Calculated properties

We ran PET-MAD-S 1.6 (machine-learned potential) on tetragonal BrClF2Pb2 (P4mm) ([100] axis strained uniaxially by +3%) and found that its volume per atom is 21.7 Å³/atom.
We ran GFN1-xTB (tight binding) on monoclinic ordered Ga0.75Al0.25N (Cm) (biaxially strained by +1% in the (001) plane) and found that its volume per atom is 13.0 Å³/atom.
When Zn3MoN4 (P21) is calculated with PET-OMAD-S (machine-learned potential), the volume per atom is 12.3 Å³/atom. Experiment gives Zn3MoN4 (Pmn21) a volume of 12.33 Å³/atom (295 K, diffraction).
We ran GGA-PBE on Ti2NbMoN4 (P3m1) (-0.5% uniaxial strain along [1-100]) and found that its volume per atom is 10.1 Å³/atom.
When tetragonal FNb4O5Tl (P4/mmm) is calculated with GGA-PBEsol, the volume per atom is 13.2 Å³/atom.
We ran GGA-PBE on rhombohedral CdCuO2 (R3m) ([0001] axis strained uniaxially by -0.5%) and found that its volume per atom is 14.2 Å³/atom.
We ran GGA-PBE on orthorhombic GeK2Li2Se4 (Fddd) and found that its volume per atom is 27.5 Å³/atom.
When orthorhombic bismuth tantalate (Cmmm) is calculated with SevenNet-0 (machine-learned potential), the volume per atom is 14.6 Å³/atom. When BiTaO4 (Pnna) is measured, the volume is 13.72 Å³/atom (diffraction).